HfZr7C4P (space group #160)
functional: r²SCAN
density ρ: 6.640 g/cm³
nearest-neighbor distance averaged over all atoms: 2.314 angstrom
cell length a: 6.731 angstrom
c-axis length: 17.13 angstrom
average distance from the P site to its 6 nearest neighbors: 2.535 angstrom

Mg2Mn2S3Te (space group R3m)
functional: PBEsol
density ρ: 3.283 g/cm³
nearest-neighbor distance averaged over all atoms: 2.453 angstrom
cell length a: 4.098 angstrom
c-axis length: 39.88 angstrom
average distance from the Mn site to its 4 nearest neighbors: 2.438 angstrom

VBSe (space group #166)
functional: r²SCAN+rVV10
density ρ: 5.868 g/cm³
nearest-neighbor distance averaged over all atoms: 2.174 angstrom
cell length a: 3.094 angstrom
c-axis length: 28.82 angstrom
average distance from the V site to its 9 nearest neighbors: 2.348 angstrom

double perovskite Ca2CoWO6, spins alternating (001) planes
functional: r²SCAN
density ρ: 5.984 g/cm³
nearest-neighbor distance averaged over all atoms: 2.023 angstrom

Rh2Ir4In7Sn (space group #6)
functional: r²SCAN
density ρ: 10.96 g/cm³
nearest-neighbor distance averaged over all atoms: 2.667 angstrom
cell length a: 7.512 angstrom
length of lattice vector b: 4.310 angstrom
c-axis length: 9.226 angstrom
conventional unit cell angle β: 105.8 degrees

YbRu2O4 (space group #10)
functional: r²SCAN
density ρ: 8.427 g/cm³
nearest-neighbor distance averaged over all atoms: 1.976 angstrom
c-axis length: 9.161 angstrom
conventional unit cell angle β: 101.5 degrees
average distance from the Ru site to its 5 nearest neighbors: 2.038 angstrom

LaGaO (space group P4/nmm)
functional: PBEsol
density ρ: 5.832 g/cm³
nearest-neighbor distance averaged over all atoms: 2.545 angstrom
cell length a: 3.942 angstrom
c-axis length: 8.232 angstrom
average distance from the Ga site to its 4 nearest neighbors: 2.975 angstrom

Ta3Pt4Cu (space group #47)
functional: PBEsol
density ρ: 18.77 g/cm³
nearest-neighbor distance averaged over all atoms: 2.762 angstrom
cell length a: 3.920 angstrom
length of lattice vector b: 4.000 angstrom
c-axis length: 7.827 angstrom
avg. 1NN shell distance (Pt site): 2.922 angstrom

V4Mo3Mn (space group #123)
functional: r²SCAN
density ρ: 8.268 g/cm³
nearest-neighbor distance averaged over all atoms: 2.599 angstrom
cell length a: 3.012 angstrom
c-axis length: 12.10 angstrom
average distance from the Mn site to its 8 nearest neighbors: 2.549 angstrom

Li2SiTe3 (space group #157)
functional: PBEsol
density ρ: 4.214 g/cm³
nearest-neighbor distance averaged over all atoms: 2.543 angstrom
cell length a: 7.590 angstrom
c-axis length: 6.709 angstrom
average distance from the Li site to its 4 nearest neighbors: 2.844 angstrom

Y2Ir6B (space group #225), -1% biaxial strain in the (001) plane
functional: r²SCAN
density ρ: 16.33 g/cm³
nearest-neighbor distance averaged over all atoms: 2.281 angstrom
minimum first-shell distance around B: 2.105 angstrom
first-shell B bond distance (max.): 2.132 angstrom
ε⊥ (normal to the (001) plane): 0.872 %

Sr2NCl (space group #166)
functional: r²SCAN
density ρ: 4.039 g/cm³
nearest-neighbor distance averaged over all atoms: 2.746 angstrom
cell length a: 3.893 angstrom
c-axis length: 21.12 angstrom
average distance from the Sr site to its 3 nearest neighbors: 2.619 angstrom
observed: a = 3.889, c = 20.898 Å (powder diffraction)

GeC (space group #115)
functional: r²SCAN
density ρ: 5.623 g/cm³
nearest-neighbor distance averaged over all atoms: 1.907 angstrom
cell length a: 3.217 angstrom
c-axis length: 9.661 angstrom
average distance from the Ge site to its 2 nearest neighbors: 1.964 angstrom

Zr2Ir2Cu (space group C2/c)
functional: r²SCAN
density ρ: 12.27 g/cm³
nearest-neighbor distance averaged over all atoms: 2.605 angstrom
conventional unit cell angle β: 107.7 degrees
average distance from the Ir site to its 10 nearest neighbors: 2.772 angstrom

MgZn3STe3 (space group R3m)
functional: r²SCAN
density ρ: 4.812 g/cm³
nearest-neighbor distance averaged over all atoms: 2.550 angstrom
cell length a: 4.253 angstrom
c-axis length: 41.99 angstrom
average distance from the Zn site to its 4 nearest neighbors: 2.579 angstrom

RbKMgSnTe4 (space group #93)
functional: HSE06
density ρ: 4.658 g/cm³
nearest-neighbor distance averaged over all atoms: 3.020 angstrom
cell length a: 8.771 angstrom
c-axis length: 7.212 angstrom

MgSnN2 (space group #166)
functional: r²SCAN
density ρ: 6.336 g/cm³
nearest-neighbor distance averaged over all atoms: 2.224 angstrom
cell length a: 3.167 angstrom
c-axis length: 15.48 angstrom
average distance from the Sn site to its 6 nearest neighbors: 2.210 angstrom

RhCo2CuAl4 (space group #166)
functional: r²SCAN
density ρ: 6.674 g/cm³
nearest-neighbor distance averaged over all atoms: 2.504 angstrom
cell length a: 4.097 angstrom
c-axis length: 20.14 angstrom
average distance from the Rh site to its 8 nearest neighbors: 2.520 angstrom

V3Al (space group #223), +1% biaxial strain in the (001) plane
functional: r²SCAN
density ρ: 5.453 g/cm³
nearest-neighbor distance averaged over all atoms: 2.405 angstrom
minimum first-shell distance around V: 2.308 angstrom
first-shell V bond distance (max.): 2.968 angstrom
ε⊥ (normal to the (001) plane): -2.089 %

Ba4NiAsO8 (space group #65)
functional: r²SCAN
density ρ: 6.493 g/cm³
nearest-neighbor distance averaged over all atoms: 2.123 angstrom
cell length a: 5.653 angstrom
length of lattice vector b: 12.97 angstrom
c-axis length: 5.656 angstrom
average distance from the As site to its 6 nearest neighbors: 1.877 angstrom

BaLuFe4O7 (space group #82)
functional: PBEsol
density ρ: 6.292 g/cm³
nearest-neighbor distance averaged over all atoms: 2.012 angstrom
cell length a: 6.163 angstrom
c-axis length: 9.000 angstrom
average distance from the Lu site to its 6 nearest neighbors: 2.189 angstrom

FePd8 (space group I4/mmm), spins alternating (101) planes
functional: r²SCAN
density ρ: 11.37 g/cm³
nearest-neighbor distance averaged over all atoms: 2.714 angstrom

Ni3Ag2Ga (space group #65)
functional: r²SCAN
density ρ: 9.702 g/cm³
nearest-neighbor distance averaged over all atoms: 2.481 angstrom
cell length a: 4.287 angstrom
length of lattice vector b: 12.90 angstrom
c-axis length: 2.856 angstrom
average distance from the Ag site to its 12 nearest neighbors: 2.720 angstrom

SrPbBi4O8 (space group #8)
functional: r²SCAN+D3(BJ)
density ρ: 8.410 g/cm³
nearest-neighbor distance averaged over all atoms: 2.132 angstrom
cell length a: 19.43 angstrom
length of lattice vector b: 4.337 angstrom
c-axis length: 5.904 angstrom
conventional unit cell angle β: 92.22 degrees

InGa2 (space group #139)
functional: r²SCAN
density ρ: 6.791 g/cm³
nearest-neighbor distance averaged over all atoms: 2.951 angstrom

LaPdAs (space group #109)
functional: r²SCAN
density ρ: 7.787 g/cm³
nearest-neighbor distance averaged over all atoms: 2.736 angstrom
cell length a: 4.224 angstrom
c-axis length: 15.31 angstrom
average distance from the Pd site to its 3 nearest neighbors: 2.496 angstrom

Cu2WSe5 (space group #12)
functional: r²SCAN
density ρ: 5.862 g/cm³
nearest-neighbor distance averaged over all atoms: 2.350 angstrom
cell length a: 12.18 angstrom
length of lattice vector b: 7.581 angstrom
c-axis length: 10.25 angstrom
conventional unit cell angle β: 122.3 degrees

Au2CuAlTe4 (space group #5)
functional: r²SCAN
density ρ: 7.220 g/cm³
nearest-neighbor distance averaged over all atoms: 2.599 angstrom

Pt5Ge (space group Cmmm)
functional: PBEsol
density ρ: 19.43 g/cm³
nearest-neighbor distance averaged over all atoms: 2.714 angstrom
cell length a: 3.924 angstrom
length of lattice vector b: 11.57 angstrom
c-axis length: 3.945 angstrom
average distance from the Pt site to its 12 nearest neighbors: 2.769 angstrom

NpCuNO (space group #129)
functional: PBEsol
density ρ: 11.99 g/cm³
nearest-neighbor distance averaged over all atoms: 2.211 angstrom
cell length a: 3.457 angstrom
c-axis length: 7.667 angstrom
average distance from the N site to its 4 nearest neighbors: 2.187 angstrom

TiGa7 (space group Fm-3m), +1% biaxial strain in the (001) plane
functional: r²SCAN
density ρ: 6.644 g/cm³
nearest-neighbor distance averaged over all atoms: 2.863 angstrom
minimum first-shell distance around Ga: 2.863 angstrom
first-shell Ga bond distance (max.): 2.890 angstrom
ε⊥ (normal to the (001) plane): -0.925 %

NiIn2AlO6 (space group R3)
functional: r²SCAN
density ρ: 6.545 g/cm³
nearest-neighbor distance averaged over all atoms: 1.955 angstrom
cell length a: 5.187 angstrom
c-axis length: 13.44 angstrom
average distance from the Ni site to its 6 nearest neighbors: 1.990 angstrom